TaNiCu$_{2}$ (Pmmn)
functional: OFR2
theoretical E$_{gap}$: 0.00 eV

Na2CrO4 (R-3), +1% biaxial strain in the (0001) plane, other dimensions held
functional: DFT-HSE06
theoretical E$_{gap}$: 4.41 eV

C$_{12}$H$_{10}$Cl$_{2}$HgN$_{2}$O$_{4}$ (P$\bar{1}$), at 2 GPa
functional: HSE06+D3(BJ)
theoretical E$_{gap}$: 3.11 eV

Sc$_{3}$Ru$_{2}$Ga (P4/mmm), (001) biaxial strain, ε = +2%
functional: DFT-HSE06
theoretical E$_{gap}$: 0.00 eV

C$_{16}$H$_{10}$O$_{4}$S$_{10}$ (P$\bar{1}$), at 2 GPa
functional: r2SCAN+D3(BJ)
theoretical E$_{gap}$: 0.62 eV

Cu$_{2}$SiSe$_{3}$ (Cc)
functional: LC-ωPBE
theoretical E$_{gap}$: 5.99 eV

Zn$_{2}$LaBiO$_{6}$ (R$\bar{3}$)
functional: DFT-r2SCAN
theoretical E$_{gap}$: 2.16 eV

ilmenite-type lithium niobate, +1.5% strain applied along the [1$\bar{1}$00] axis
functional: AM05
theoretical E$_{gap}$: 3.92 eV
experiment: LiNbO3 (R3c): optical gap 3.95 eV (taking the gap as indirect, at an unstated temperature, by optical absorption, on a near-stoichiometric single crystal)

Ca4CdSn2 (R-3m), at 2 GPa
functional: DFT-PBEsol
theoretical E$_{gap}$: 0.00 eV

Pb$_{5}$S$_{3}$SeTe (R3m)
functional: HLE17
theoretical E$_{gap}$: 1.21 eV

C$_{2}$H$_{8}$ClN$_{5}$O (P$\bar{1}$), -1.5% strain applied along the [001] axis
functional: r2SCAN+D4
theoretical E$_{gap}$: 4.73 eV

L21 UNi$_{2}$In, (001) biaxial strain, ε = +2.4%
functional: DFT-HSE06
theoretical E$_{gap}$: 0.00 eV
experiment: unstrained UNi2In (MnCu2Al type, Fm-3m): band gap 0 eV (a metal, no gap)

Cs$_{2}$AuBi (Cmcm)
functional: DD-r2SCANH
theoretical E$_{gap}$: 1.63 eV

SnGeS$_{2}$Se$_{2}$ (Cm), (100) biaxial strain, ε = -1%
functional: HSE06+D3
theoretical E$_{gap}$: 1.10 eV

UPt$_{5}$Al$_{2}$ (I4/mmm)
functional: DFT (LDA)
theoretical E$_{gap}$: 0.00 eV

ZnGaSnBi3 (Imm2), +4.5% shear strain between [001] and [100]
functional: DFT-HSE06
theoretical E$_{gap}$: 0.00 eV